Computed values

1. Nb2WIrO8 (#44): PET-OMat-S (machine-learned potential) G_VRH 86.30 GPa, VRH-averaged elastic modulus E 228.0 GPa, Poisson's ratio from the Hill-averaged bulk and shear moduli 0.321, polycrystalline longitudinal elastic wave velocity v_l 6.424 km s⁻¹, speed of sound (shear waves, polycrystal) 3.299 km s⁻¹, Debye temperature derived from elastic moduli 479.9 K
2. GdRu2Si2 (I4/mmm): PBEsol+U+SOC magnetic moment per atom 1.43 μB/atom; vs observed: saturation moment per atom 1.4 μB (ThCr2Si2-type tetragonal, forced ferromagnetic, single crystal, 5 K, magnetization)